DFT results

compound & space group & system & experimental value & functional & remark & result \\
\hline
BaCdAl2Si & Imm2 & - & - & r2SCAN & - & crystal density 4.670 g/cc; mean nearest-neighbour distance 2.805 Å; lattice parameter along the a axis 4.626 Å; unit-cell parameter b 4.668 Å; unit-cell parameter c 10.93 Å; average Cd-site bond length (4 nearest neighbors) 2.746 Å \\
LiBaSb & P-6m2 & - & - & PBEsol & - & Debye temperature derived from elastic moduli 224.7 K \\
ScYN2 & Pmmn & - & - & PET-OMAD-S (machine-learned potential) & - & minimum optical phonon frequency ω_min at the Γ point (imaginary modes negative) 147.3 cm^-1; directionally averaged lattice thermal conductivity κ_L at 300 K 9.956 W/m-K; average κ_L at 300 K (isotopically pure) 9.957 W/m-K \\
BaN2 & C2/c & - & formation enthalpy = -41 kcal/mol (298 K) & PET-MAD-S 1.6 (machine-learned potential) & - & formation energy from the elements -0.72 eV per atom \\
Mn5Fe3 & R32 & - & - & PBEsol+SOC & - & density of states within about 0.4 eV of the Fermi energy 1.639 states/eV per atom; highest spin moment of any atom 2.287 μB; highest atom-resolved orbital moment m_L in absolute value 0.061 μB \\
InAl2 & R-3m & - & - & r2SCAN & - & density of states within about 0.2 eV of the Fermi energy 0.351 states/eV per atom; Drude plasma energy ħω_p averaged over directions 7.716 eV; unscreened plasma energy in the basal plane 6.965 eV; Drude ħω_p (c-axis component) 9.033 eV; directionally averaged resistivity–mean free path product 10.89 10⁻¹⁶ Ω m²; in-plane ρ_0 × λ (⊥ c) 13.31 10⁻¹⁶ Ω m² \\
AgZnVO4 & I-4 & ε_biax = +1.6% in the (100) plane, all other strains zero & - & r2SCAN+rVV10 & - & energy difference ΔE with respect to the unstrained lattice 3.407 meV per atom; mean biaxial stress (tension positive) 2.220 GPa \\
TiRuW2N4 & Pmm2 & in the TiNbW2N4 lattice & - & HSE06 & - & density of states within about 0.2 eV of the Fermi energy 0.371 states/eV per atom \\
Y2La2O & P4/mmm & - & - & PBEsol & - & crystal density 6.359 g/cc; mean nearest-neighbour distance 2.645 Å; lattice parameter along the a axis 4.763 Å; unit-cell parameter c 5.430 Å; average La-site bond length (first coordination sphere) 3.414 Å \\
Cu2GeTe3 & Imm2 & ε_[001] = -0.75%, uniaxial & - & PBEsol & without LO-TO splitting & highest optical phonon frequency at Γ 217 cm^-1 \\
BaMgAg2V2O8 & P-3 & - & - & HSE06 & - & calculated VBM–CBM gap 4.37 eV \\
Ti4MoPd3 & P4/mmm & - & - & r2SCAN-L & - & density of states within about 0.2 eV of the Fermi energy 1.214 states/eV per atom \\
ScCu2AlO4 & P-3m1 & - & - & r2SCAN+D3(BJ)-ATM & - & formation energy from the elements -2.38 eV per atom \\
ZrPt2Ga & P6_3/mmc & - & - & HSE06 & - & elastic tensor component C33 328.9 GPa; elastic tensor component C44 52.63 GPa; VRH Poisson's ratio 0.344; longitudinal wave speed c_L in a polycrystal 4.617 km/s; transverse acoustic velocity v_T in polycrystalline form 2.253 km/s; Debye temperature derived from elastic moduli 292.2 K \\
VIr7 & Fm-3m & - & - & rSCAN & - & density of states within about 0.2 eV of the Fermi energy 0.743 states/eV per atom \\
Mg2Ta2O7 & Fd-3m & - & - & LDA & doubtful: it includes the strain energy of another functional's geometry & formation energy from the elements -3.03 eV per atom \\
Ca2Rh3As & R-3m & biaxial ε_∥ = -1%, (0001) plane & - & PBEsol & - & volume 16.9 Å3/atom \\
HfS2 & R-3m & at 0.5 GPa & HfS2 (P-3m1) at ambient pressure: highest zone-centre phonon = 338 cm⁻¹ (Raman at room temperature) & rev-vdW-DF2 & without LO-TO splitting & highest optical phonon frequency at Γ 328 cm^-1 \\
Nb4N2SnS & P-6m2 & - & - & HSE06 & - & calculated VBM–CBM gap 0.00 eV \\
TaZrMn4 & F-43m & - & - & AM05 & - & density of states within about 0.2 eV of the Fermi energy 1.304 states/eV per atom; spin polarisation near the Fermi level 13.69 %; highest spin moment of any atom 0.736 μB \\
LiFe2IO6 & R3 & on the lattice of LiNi2IO6 & - & r2SCAN & - & net magnetization 0.00 μ_B/atom \\
Na3H2At & I4/mmm & biaxial ε_∥ = +1%, (001) plane & - & r2SCAN & without LO-TO splitting & highest optical phonon frequency at Γ 779 cm^-1 \\
In5GaP5Bi & Pmm2 & - & - & PBEsol & - & density of states within about 0.4 eV of the Fermi energy 0.086 states/eV per atom \\
LiAgTa2O6 & R3 & - & - & r2SCAN & - & calculated VBM–CBM gap 2.79 eV \\
MgHfIrZn & F-43m & in the MgTiIrZn lattice & - & PBEsol & - & electron-phonon coupling strength λ 0.484; electron mean free path at 300 K 4.255 nm \\
Fr2CdH4 & I4/mmm & - & - & HISS & - & calculated direct gap E_g,dir 2.923 eV \\
Zn2SnSiO6 & R3 & - & - & r2SCAN+D3(BJ)-ATM & - & minimum optical phonon frequency ω_min at the Γ point (imaginary modes negative) 113.1 cm^-1; one-third of the trace of the high-frequency dielectric tensor 4.022; directionally averaged long-wavelength refractive index 2.005; birefringence Δn (n_e − n_o) -0.033 \\
Ge2Si & P-3m1 & biaxial ε_∥ = -1.5%, (0001) plane & - & r2SCAN & - & lattice parameter along the a axis 3.894 Å; unit-cell parameter c 9.730 Å; crystal density 4.506 g/cc; mean nearest-neighbour distance 2.394 Å; shortest Ge–neighbor distance in the first coordination shell 2.401 Å; largest Ge–ligand distance in the first coordination shell 2.443 Å \\
full-Heusler Co2FeAl & - & ε_[111] = +1.5%, uniaxial & CoFe0.5Al0.5 (Pm-3m): ordered moment = 2.68 μB (film, 10 nm, for Fe, 300 K, XMCD sum rules) & HSE06 & - & density of states within about 0.2 eV of the Fermi energy 0.519 states/eV per atom; spin polarisation near the Fermi level -47.62 %; highest spin moment of any atom 3.187 μB; energy difference ΔE with respect to the unstrained lattice 1.997 meV per atom; uniaxial stress σ (positive in tension) 4.126 GPa \\
MoIr2Si2 & P-3m1 & - & - & LDA & - & density of states within about 0.2 eV of the Fermi energy 0.793 states/eV per atom \\
La6CoO12 & R-3 & - & - & optB88-vdW & - & highest spin moment of any atom 1.530 μB \\
Mg2Cd2STe3 & Cm & - & - & PBEsol & - & directional harmonic mean hole mass ⟨1/m_h*⟩⁻¹ 0.311 m0; Voigt–Reuss–Hill shear modulus 13.62 GPa; Hill Young's modulus E_H 36.86 GPa; VRH Poisson's ratio 0.353; longitudinal wave speed c_L in a polycrystal 3.604 km/s \\